Simulation summary

## Rb3CrF7 in P4/mbm
PBE+U results
lattice constant a: 8.300 Å
lattice constant c: 5.933 Å
experimental value: a = 8.084, c = 5.902 Å (diffraction)

## CdMnPI in Cm, +2% isotropic strain within the (001) plane
LDA results
mean atomic volume: 24.3 Å^3/atom

## Sr2TiN2Br2 in I4/mmm, at 10 gigapascals
r2SCAN results
calculated band gap: 0.45 eV

## BiNiO3 in R3c, +1% isotropic strain within the (0001) plane
PBEsol results
mean atomic volume: 11.2 Å^3/atom